crystal & symmetry & functional & result & measured \\
\hline
InAlPSb & P3m1 & MACE-MPA-0 (machine-learned potential) & second-order elastic constant C$_{44}$ 22.33 GPa; Hill-averaged Poisson ratio 0.310; empirically estimated Vickers hardness 3.833 GPa; polycrystalline P-wave velocity 4.607 km s⁻¹; aggregate shear-wave velocity V$_S$ 2.416 km s⁻¹; Debye temperature Θ$_D$ from the average sound velocity 264.6 K & - \\
ordered In$_{0.6}$Ga$_{0.4}$P & R3m & GFN1-xTB (tight binding) & second-order elastic constant C$_{44}$ 27.41 GPa & - \\
AsBrCu$_2$ & P3m1 & PET-OMat-S (machine-learned potential) & second-order elastic constant C$_{44}$ 8.76 GPa; Hill-averaged Poisson ratio 0.408; polycrystalline P-wave velocity 3.402 km s⁻¹; aggregate shear-wave velocity V$_S$ 1.341 km s⁻¹; Debye temperature Θ$_D$ from the average sound velocity 163.9 K & - \\
LuMg$_3$ & Pm$\bar{3}$m & r²SCAN & second-order elastic constant C$_{44}$ 44.93 GPa; Hill-averaged Poisson ratio 0.354 & - \\
Cl$_6$PbZn & R$\bar{3}$ & MACE-MPA-0 (machine-learned potential) & second-order elastic constant C$_{44}$ 13.83 GPa; Hill-averaged Poisson ratio 0.244; polycrystalline P-wave velocity 3.005 km s⁻¹; aggregate shear-wave velocity V$_S$ 1.748 km s⁻¹; Debye temperature Θ$_D$ from the average sound velocity 194.4 K & - \\
CdNaO$_2$ & P4/mmm & SevenNet-0 (machine-learned potential) & second-order elastic constant C$_{44}$ 29.59 GPa; Hill-averaged Poisson ratio 0.287; polycrystalline P-wave velocity 4.761 km s⁻¹; aggregate shear-wave velocity V$_S$ 2.603 km s⁻¹; Debye temperature Θ$_D$ from the average sound velocity 367.9 K & - \\
I$_3$PbTl & Pm$\bar{3}$m & MS2 & second-order elastic constant C$_{44}$ 2.12 GPa; Hill-averaged Poisson ratio 0.338 & - \\
In2GaS3 & P-3m1 & PET-OMAD-S (machine-learned potential) & second-order elastic constant C$_{44}$ 24.42 GPa; Hill-averaged Poisson ratio 0.329; polycrystalline P-wave velocity 3.898 km s⁻¹; aggregate shear-wave velocity V$_S$ 1.968 km s⁻¹; Debye temperature Θ$_D$ from the average sound velocity 238.6 K & - \\
ordered Si$_{0.5}$Ge$_{0.5}$ & P6$_3$/mmc & GFN1-xTB (tight binding) & second-order elastic constant C$_{44}$ 33.08 GPa; Hill-averaged Poisson ratio 0.319; polycrystalline P-wave velocity 5.962 km s⁻¹; aggregate shear-wave velocity V$_S$ 3.072 km s⁻¹; Debye temperature Θ$_D$ from the average sound velocity 386.4 K & - \\
Ge$_2$O$_6$SnTi & R3m & MACE-MPA-0 (machine-learned potential) & second-order elastic constant C$_{44}$ 15.13 GPa & - \\
Sr2CaHf3O9 & P4/mmm & SevenNet-l3i5 (machine-learned potential) & second-order elastic constant C$_{44}$ 68.21 GPa; Hill-averaged Poisson ratio 0.267; polycrystalline P-wave velocity 6.397 km s⁻¹; aggregate shear-wave velocity V$_S$ 3.606 km s⁻¹; Debye temperature Θ$_D$ from the average sound velocity 494.6 K & - \\
Al7P2As5 & R3m & PET-OMAD-S (machine-learned potential) & second-order elastic constant C$_{44}$ 32.76 GPa; Hill-averaged Poisson ratio 0.276; empirically estimated Vickers hardness 5.678 GPa; polycrystalline P-wave velocity 6.029 km s⁻¹; aggregate shear-wave velocity V$_S$ 3.352 km s⁻¹; Debye temperature Θ$_D$ from the average sound velocity 395.6 K & - \\
PtZn2 & Fm-3m & GGA-PBE & second-order elastic constant C$_{44}$ 14.62 GPa & - \\
In6AlAs7 & I-4m2 & SevenNet-0 (machine-learned potential) & second-order elastic constant C$_{44}$ 20.00 GPa & - \\
Cd4Zn2SSe5 & P3m1 & Stillinger-Weber (force field) & second-order elastic constant C$_{44}$ 26.64 GPa; Hill-averaged Poisson ratio 0.273; polycrystalline P-wave velocity 4.305 km s⁻¹; aggregate shear-wave velocity V$_S$ 2.406 km s⁻¹; Debye temperature Θ$_D$ from the average sound velocity 271.1 K & - \\
Al$_2$BiO$_6$Sc & P4/mmm & MACE-MPA-0 (machine-learned potential) & second-order elastic constant C$_{44}$ 108.4 GPa & - \\
Ag$_2$Au$_2$In & P3m1 & PET-OMat-S (machine-learned potential) & second-order elastic constant C$_{44}$ 25.52 GPa; Hill-averaged Poisson ratio 0.421; polycrystalline P-wave velocity 2.801 km s⁻¹; aggregate shear-wave velocity V$_S$ 1.035 km s⁻¹; Debye temperature Θ$_D$ from the average sound velocity 130.8 K & - \\
rock-salt VC & Fm-3m & vdW-DF-cx & second-order elastic constant C$_{44}$ 193.5 GPa; Hill-averaged Poisson ratio 0.218; polycrystalline P-wave velocity 10.26 km s⁻¹; aggregate shear-wave velocity V$_S$ 6.160 km s⁻¹; Debye temperature Θ$_D$ from the average sound velocity 981.0 K & Poisson's ratio 0.22 (298 K) \\
AlIr$_4$Mn$_3$ & Im$\bar{3}$m & GGA-PBEsol & second-order elastic constant C$_{44}$ 165.7 GPa; largest single-site spin moment (m$_{max}$) 3.306 μ_B & - \\
ordered Mg$_{0.25}$Cd$_{0.5}$Zn$_{0.25}$S & P3m1 & SevenNet-l3i5 (machine-learned potential) & second-order elastic constant C$_{44}$ 15.33 GPa; Hill-averaged Poisson ratio 0.356; polycrystalline P-wave velocity 4.551 km s⁻¹; aggregate shear-wave velocity V$_S$ 2.153 km s⁻¹; Debye temperature Θ$_D$ from the average sound velocity 250.4 K & - \\
ZrTi4N5 & R-3m & PET-OMAD-S (machine-learned potential) & second-order elastic constant C$_{44}$ 191.7 GPa; Hill-averaged Poisson ratio 0.254; polycrystalline P-wave velocity 8.819 km s⁻¹; aggregate shear-wave velocity V$_S$ 5.067 km s⁻¹; Debye temperature Θ$_D$ from the average sound velocity 783.7 K & - \\
CsSr2AsCl2 & P-6m2 & MACE-MPA-0 (machine-learned potential) & second-order elastic constant C$_{44}$ 7.62 GPa & - \\
ScH2Cl & P6/mmm & PET-OMAD-S (machine-learned potential) & second-order elastic constant C$_{44}$ 5.74 GPa; Hill-averaged Poisson ratio 0.321 & - \\
bcc Li & - & GGA-PBEsol & second-order elastic constant C$_{44}$ 10.72 GPa; Hill-averaged Poisson ratio 0.359 & C44 9.6 GPa (single crystal), Poisson's ratio 0.36 (bcc, 298 K) \\